* Na2SrGeS4 [R3c], on the r2SCAN structure: DD-r2SCANH with spin-orbit coupling theoretical electronic band gap 4.77 eV; vs experiment: optical gap 3.8 eV (at an unstated temperature, from the absorption edge)
* AlN, at the r2SCAN geometry: PBEsol-1/2 theoretical electronic band gap 6.23 eV; vs experiment: band gap 6.3 eV (wurtzite, 298 K)
* skutterudite IrAs3: BEEF-vdW theoretical electronic band gap 0.00 eV
* B6O [R-3m]: optB88-vdW theoretical electronic band gap 2.08 eV
* eulytite-type Bi4Ge3O12: r2SCAN+rVV10, corrected for spin-orbit coupling theoretical electronic band gap 3.70 eV; vs experiment: band gap 4.1 eV (eulytite, 298 K, approximate)
* Ti3O5(OH)2 [C2/m], lattice parameters and atomic positions from r2SCAN+rVV10: HSE06 hybrid DFT theoretical electronic band gap 4.78 eV; vs experiment: Ti3O5(OH)2 (layered trititanate, C2/m): band gap 3.65 eV (nanostructure, UV-vis diffuse reflectance)
* monazite CePO4: r2SCAN+D4 theoretical electronic band gap 0.94 eV
* SrZrO3 [Pnma]: BLYP theoretical electronic band gap 3.71 eV
* Rb2Zn3(SeO3)4 [P2_1/c]: DFT (PBEsol) theoretical electronic band gap 4.08 eV
* Na2ZnGe2Se6 [I4/mcm], lattice parameters and atomic positions from r2SCAN+rVV10: evGW0 theoretical electronic band gap 2.97 eV; vs experiment: Na2ZnGe2Se6 (tetragonal): band gap 2.36 eV
* orpiment (As2S3) [P2_1/c]: vdW-DF2 theoretical electronic band gap 1.85 eV; vs experiment: band gap 2.5 eV (monoclinic)
* CdCl2-type CoCl2 [R-3m]: r2SCANh theoretical electronic band gap 3.41 eV; vs experiment: optical gap 3.35 eV (single crystal, charge-transfer absorption edge)
* CsDyZnTe3 [Cmcm], lattice parameters and atomic positions from r2SCAN+rVV10: r2SCAN0 (remark: 4f levels left out) theoretical electronic band gap 2.94 eV; vs experiment: band gap 2.12 eV (approximate value)
* Ag5SbS4 [Cmc2_1], at the r2SCAN geometry: an optimally tuned hybrid with spin-orbit coupling theoretical electronic band gap 1.60 eV; vs experiment: band gap 1.62 eV (stephanite, powder, diffuse reflectance spectroscopy)
* NaV2O5 [Pmmn]: HSE06+D3 theoretical electronic band gap 1.61 eV; vs experiment: optical gap 0.9 eV (single crystal, 300 K, ellipsometry)
* B3 AlP: r2SCANh theoretical electronic band gap 2.40 eV; vs experiment: band gap 2.45 eV (300 K)
* rutile-type CoF2: BLYP theoretical electronic band gap 0.61 eV
* claudetite (As2O3) [P21/c], on the r2SCAN+rVV10 structure: G0W0 from r2SCAN theoretical electronic band gap 6.00 eV; vs experiment: band gap 4.0 eV (monoclinic)
* rocksalt EuSe: B3LYP theoretical electronic band gap 1.52 eV; vs experiment: optical gap 1.8 eV (cubic, 4f-5d transition, optical spectroscopy)
* c-Zr3N4: LAK theoretical electronic band gap 1.24 eV; vs experiment: band gap 1.6 eV (cubic (c-Zr3N4))
* CsDyCdSe3 [Cmcm], lattice parameters and atomic positions from r2SCAN+rVV10: an optimally tuned hybrid (remark: 4f levels left out) theoretical electronic band gap 3.84 eV; vs experiment: band gap 2.57 eV (single crystal, (010) face)
* HgCr2Se4 [Fd-3m]: B3LYP theoretical electronic band gap 0.81 eV; vs experiment: optical gap 0.84 eV (spinel, 298 K)
* orthorhombic LaGaO3: r2SCAN0 theoretical electronic band gap 6.84 eV; vs experiment: band gap 4.4 eV (orthorhombic perovskite)
* scheelite-type PbWO4, at the r2SCAN geometry: HSE06 hybrid DFT theoretical electronic band gap 4.43 eV; vs experiment: band gap 4.7 eV (thermoluminescence and photocurrent)